| Crystal | Space group | Case | experiment | Method | Remark | Result |
|---|---|---|---|---|---|---|
| Ga4TeS3 | Pm, #6 | applied [100]–[010] shear of +2.25% | - | HSE06+D3 | - | calculated lowest direct bandgap 2.009 eV; harmonic average of the effective mass of holes over crystal directions 0.486 m_e; strain energy 1.402 meV atom⁻¹; shearing stress 0.811 GPa |
| Ga2SeTe2 | Imm2, #44 | uniaxial strain ε = +0.75% along [100] | unstrained Ga2SeTe2 (defect zincblende, vacancies without long-range order, F-43m): band gap 1.27 eV (optical transmission and reflectance) | HSE06 hybrid DFT | - | calculated lowest direct bandgap 1.945 eV; strain energy 0.286 meV atom⁻¹; uniaxial normal stress (compression negative) 0.493 GPa |
| C20H14N4 | P-1, #2 | - | - | rVV10 | doubtful: the cell isn't fully relaxed | calculated lowest direct bandgap 1.981 eV |
| Zn2SnGeAsSb3 | P1, #1 | 1 GPa | - | HSE06 hybrid DFT | doubtful | calculated lowest direct bandgap 0.606 eV |
| BiO2 | C2/c | - | optical gap 2.0 eV (at an unstated temperature) | HSE06 hybrid DFT | - | calculated lowest direct bandgap 2.353 eV |
| C7H5P | Pc | at 0.5 GPa | - | HSE06+D3 | - | calculated lowest direct bandgap 4.036 eV |
| MgC2 | P42/mnm | +1.5% biaxial strain in the (110) plane, other dimensions held | - | GW (G0W0@r2SCAN) | - | calculated lowest direct bandgap 5.141 eV |
| Al2TiO5 | Pnnm | - | - | DD-PBE0 | - | calculated lowest direct bandgap 6.791 eV |
| Ba3SrPd4Te4 (barium strontium palladium telluride) | C2, #5 | (010)-plane biaxial strain: -0.75% | - | DFT (PBEsol) | - | calculated lowest direct bandgap 0.399 eV |
| CdSe | R-3m | - | CdSe (wurtzite, P63mc): band gap 1.73 eV | rev-vdW-DF2 | - | calculated lowest direct bandgap 0.279 eV |
| V2MoO8 (vanadium molybdenum oxide) | Cmm2, #35 | (010)-plane biaxial strain: +1% | - | HSE06 hybrid DFT | - | calculated lowest direct bandgap 2.568 eV |
| Si3Ge5 | R3m, #160 | (0001)-plane biaxial strain: -1.5% | - | HSE06 hybrid DFT | - | calculated lowest direct bandgap 1.577 eV; strain energy 6.895 meV atom⁻¹; mean in-plane stress σ∥ (positive = tensile) -3.289 GPa |